* Y2Cu7Al3 (space group P2/m): r²SCAN crystal density 6.34 g/cm^3, cohesive energy E_c 4.25 eV/atom, Fermi-level density of states 0.407 per eV per atom
* SrLaPd (space group Cmcm): r2SCAN+rVV10 magnetic moment per atom 0.0 μB/atom
* rhombohedral HfVI6 (space group No. 146): r2SCAN+U crystal density 5.20 g/cm^3, decomposition energy (negative if stable) -7 meV per atom
* orthorhombic Ba(BF4)F (space group No. 31): r²SCAN magnetic moment per atom 0.0 μB/atom
* YAP (YAlO3): diffusion Monte Carlo on cohesion (with LDA's fixed nodes) atomisation energy per atom calculated with diffusion QMC 6.93 eV/atom
* 1T-PtTe2, double counting: fixed, bands: pbesol, kelvin: 600: PBEsol+DMFT at 600 K with a fixed double counting, paramagnetic DMFT-calculated electronic gap of the paramagnet 0.0 eV, DMFT mass enhancement 1.02, DMFT Sommerfeld coefficient C_el/T per formula unit 3.2 mJ/(mol K²), local magnetic moment at long times in dynamical mean-field theory 0.04 μB, DMFT local moment μ_loc (instantaneous) 0.932 μB [measured: PtTe2 (1T monolayer, P-3m1): band gap 0.51 eV (monolayer, film, scanning tunneling spectroscopy)]
* triclinic CoC6H2O4N2·4H2O (space group No. 2): HSE06 theoretical VBM–CBM gap 3.1 eV
* hexagonal LiHo3GeS7 (space group No. 173): HSE06 (remark: 4f levels left out) theoretical direct gap E_g^dir 3.05 eV